Calculated properties

- Li6In5Sn [P3m1, No. 156]: SevenNet-0 (machine-learned potential) formation energy -0.28 eV per atom
- IrCu [Cmmm, No. 65]: DFT (LDA) (remark: doubtful: it includes the strain energy of another functional's geometry) formation energy 0.26 eV per atom
- PbVCSn [P3m1, No. 156]: PET-MAD-S 1.6 (machine-learned potential) (remark: doubtful: it includes the strain energy of another functional's geometry) formation energy 0.33 eV per atom
- TiSnS2Se2 [Pm, No. 6]: MACE-MPA-0 (machine-learned potential) (remark: doubtful: it includes the strain energy of another functional's geometry) formation energy -0.72 eV per atom
- Na5Cd2As3 [I4/mmm]: MS2 (remark: doubtful: it includes the strain energy of another functional's geometry) formation energy -0.35 eV per atom
- InGa3Al2P2As4 [P1], P1 order with 36% unlike pairs: DFT-PBE (remark: doubtful: it includes the strain energy of another functional's geometry) formation energy -0.40 eV per atom
- Ni4GeSi3 [Pm, No. 6]: SevenNet-0 (machine-learned potential) formation energy -0.45 eV per atom
- Ag3Cu2AuSn2 [R3m]: DFT-PBE (remark: doubtful: it includes the strain energy of another functional's geometry) formation energy 0.08 eV per atom
- Ge2CO6 [C222, No. 21]: DFT (LDA) formation energy -1.51 eV per atom
- AgYNF [P3m1, No. 156]: PBE+D3(BJ) formation energy -0.98 eV per atom
- SnGeBi2Sb2Te8 [P2]: MACE-MPA-0 (machine-learned potential) formation energy -0.13 eV per atom
- TiNbAlC [P-3m1, No. 164]: DFT-PBEsol formation energy -0.68 eV per atom
- CoNi3SiV3 [Pm, No. 6]: MACE-MPA-0 (machine-learned potential) formation energy -0.26 eV per atom
- Sc3GaGe [Pm-3m, No. 221]: PET-OMAD-S (machine-learned potential) formation energy -0.21 eV per atom
- Ga5P2As3 [Imm2, No. 44]: DFT-PBEsol formation energy -0.35 eV per atom
- W2Ge [Ibam]: PET-OMat-S (machine-learned potential) formation energy 0.34 eV per atom
- NiAg2 [I4/mmm, No. 139]: MACE-MPA-0 (machine-learned potential) formation energy 0.20 eV per atom
- Mg3ZnO4 [Pm-3m]: DFT-PBEsol formation energy -2.47 eV per atom
- Nb2CIn MAX phase: DFT-r2SCAN formation energy -0.56 eV per atom
- Ga2PAs [R3m, No. 160], 38% unlike-species pairs, R3m ordering: DFT-PBE formation energy -0.35 eV per atom
- Hf3Ti5N8 [P-4m2, No. 115]: DFT-PBE formation energy -1.73 eV per atom
- ZnS [P3m1]: MACE-MPA-0+D3(BJ) (machine-learned potential) formation energy -0.87 eV per atom; vs measured: ZnS (F-43m): formation enthalpy = -206.1 kJ/mol
- CdMnTe2 [I-42d, No. 122]: MACE-MPA-0 (machine-learned potential) (remark: not the ground state) formation energy -0.32 eV per atom
- Mg3ZnSi4P8 [P1]: MACE-MPA-0+D3(BJ) (machine-learned potential) formation energy -0.39 eV per atom